Task: estimate the DFT-r2SCAN result for epsilon-TaN (space group P-62m, No. 189) (+0.8% biaxial strain in the (0001) plane).
Answer: volume 11.5 Å³ per atom
As measured, unstrained TaN (P-62m) has a volume of 11.34 Å³/atom (diffraction).

Task: estimate the DD-r2SCANH result for K2PbHgCl6 (space group R3, No. 146).
Answer: calculated bandgap energy 3.99 eV

Task: estimate the evGW@r2SCAN result for NaTlSSe (space group I212121).
Answer: calculated Eg^dir 2.306 eV

Q: What does PET-OMat-S (machine-learned potential) give for TiAlSb (space group P4/nmm, No. 129)?
A: The bulk modulus K is 87 GPa.

Task: estimate the DFT-r2SCAN result for ordered K0.5Rb0.5HI2 (space group I422, No. 97).
Answer: density 3.589 g/cm³, average nearest-neighbor distance 2.374 Å, unit-cell edge length a 8.127 Å, c-axis length 8.887 Å, mean nearest-neighbour (NN) distance of rubidium for a coordination number of 8 3.757 Å and mean nearest-neighbour (NN) distance of potassium for a coordination number of 8 3.757 Å

Q: What does DFT-PBEsol give for V7Al (space group Cmmm, No. 65) (remark: without LO-TO splitting)?
A: The ω_max(Γ) is 406 cm⁻¹.

Task: estimate the M06 result for ordered BeZnTe1.5Se0.5 (space group Pm, No. 6).
Answer: calculated bandgap energy 3.08 eV

Task: estimate the MS1 result for Si (space group Ia-3) (+0.5% biaxial strain in the (111) plane).
Answer: volume 18.4 Å³ per atom
In experiments on unstrained Si (Ia-3), the volume is 18.26 Å³/atom (diffraction).

Q: What does MACE-MPA-0 (machine-learned potential) give for Hf3Ru2Pd (space group P4/mmm, No. 123)?
A: The E_f is -0.74 eV atom⁻¹.

Q: What does DFT (LDA) give for BaY3Pd (space group Pm-3m, No. 221)?
A: The mean density of states in a window of roughly ±0.2 eV centred on EF is 1.498 states/eV per atom, the VRH shear modulus G is 20.65 GPa, the Young's modulus E in the Hill approximation is 54.28 GPa, the c11 is 86.10 GPa, the c12 is 30.11 GPa and the c44 is 16.81 GPa.

Q: What does PET-MAD-S 1.6 (machine-learned potential) give for Ti6AgAu (space group Pm-3, No. 200)?
A: The volume is 16.7 Å³ per atom.

Q: What does DFT-PBEsol give for MgTaCu2 (space group P4/mmm, No. 123)?
A: The bulk modulus K is 120 GPa.

Task: estimate the DFT-PBEsol result for NbNi2Ga (space group Immm, No. 71).
Answer: unit-cell edge length a 4.180 Å, unit cell dimension b 4.183 Å, c-axis length 5.904 Å, density 9.008 g/cm³, average nearest-neighbor distance 2.557 Å and mean nearest-neighbour (NN) distance of niobium for a coordination number of 8 2.559 Å

Task: estimate the MACE-MPA-0 (machine-learned potential) result for CrAu8 (space group I4/mmm, No. 139).
Answer: VRH shear modulus G 24.26 GPa, Young's modulus E in the Hill approximation 68.67 GPa, c11 172.4 GPa, c12 109.0 GPa, c13 125.2 GPa and c33 152.9 GPa

Task: estimate the optB88-vdW+U result for CrBr2Cl (space group P1).
Answer: maximum atom-resolved spin moment 3.183 Bohr magnetons

Q: What does PET-MAD-S 1.6 (machine-learned potential) give for ordered Ti0.5Zr0.5Si (space group C2/m, No. 12)?
A: The bulk modulus K is 114 GPa.

Q: What does DFT-r2SCAN give for ordered Mg0.25Hg0.125Zn0.625Se (space group P3m1, No. 156) (+3% uniaxial strain along [11-20], other dimensions held)?
A: The E_strain is 5.884 meV/atom and the uniaxial stress σ (positive in tension) is 2.514 GPa.

Task: estimate the DFT-r2SCAN result for PdCuSi2 (space group P4/mmm, No. 123) (remark: doubtful).
Answer: avg. Fermi velocity vF 8.094 10⁵ m/s

Task: estimate the DFT-r2SCAN result for Pt2InZn (space group Pmmm, No. 47).
Answer: ρ(300 K) 6.2 μΩ cm

Q: What does DFT-r2SCAN give for Sc2InN3 (space group Immm, No. 71) (+0.8% biaxial strain in the (010) plane)?
A: The volume is 12.0 Å³ per atom.

Q: What does rev-vdW-DF2 give for LiScNiSi (space group F-43m, No. 216) (+2.4% biaxial strain in the (001) plane) (remark: without LO-TO splitting)?
A: The ω_max(Γ) is 436 cm⁻¹.

Task: estimate the DFT-PBEsol result for SrZn2P2 (space group P-3m1, No. 164) (at 6 GPa).
Answer: volume 18.5 Å³ per atom

Q: What does DFT-r2SCAN give for La2NiO2 (space group I4/mmm, No. 139) (on the lattice of La2NiN2)?
A: The mean density of states in a window of roughly ±0.2 eV centred on EF is 0.468 states/eV per atom.

Task: estimate the DFT-PBEsol result for Hf2WIn (space group P4/mmm, No. 123).
Answer: volume 19.5 Å³ per atom